DFT results

With PBE0, we obtain for LiVF5 [C2/c] (no spin) a theoretical Eg of 0.00 eV.
Calculations on orthorhombic InGaN2 [Pmc2_1, orthorhombic] ([010] axis strained uniaxially by -0.75%) with PBE yield a theoretical smallest valence-to-conduction band gap at the same k-point of 0.600 eV. When In0.5Ga0.5N (alloy, wurtzite, P63mc) is measured, the band gap is 1.75 eV (film, 295 K, optical absorption).
Calculations on tetragonal TiCo2Al2 [I4/mmm, tetragonal] (under biaxial strain of +2% in the (001) plane) with EAM (force field) yield a volume of 14.4 Å³ per atom.
Calculations on orthorhombic Sr2BiNbO6 [Pmm2, orthorhombic] (same cell size and shape as Ba2BiNbO6) with MS2 (remark: doubtful) yield an effective mass of electrons of 2.10 m_e.
With PBEsol, we obtain for wurtzite GaSb [P63mc] (at 3 GPa) a lattice parameter a of 4.232 Å, a c of 6.979 Å, a mass per unit volume of 5.875 g/cm³, a mean NN distance of 2.597 Å, a shortest Sb–neighbor distance in the first coordination shell of 2.597 Å and a distance from antimony to the furthest atom in its first coordination sphere of 2.608 Å. In experiments on GaSb (F-43m) at ambient pressure, the density is 5.6137 g/cm³ (single crystal, 298 K).
Calculations on Ga2InBP4 [Pm] with HSE06@PBE yield a theoretical smallest valence-to-conduction band gap at the same k-point of 1.144 eV.
With PBE, we obtain for D022 TaAl3 [I4/mmm, tetragonal] ([001] axis strained uniaxially by -1%) a frequency of the lowest Γ-point optical mode (negative values denote imaginary frequencies) of 160.1 cm-1.
With PBEsol, we obtain for CrMn3Zn4 [P4/mmm] (remark: not the ground state) a maximum atom-resolved spin moment of 2.876 μB.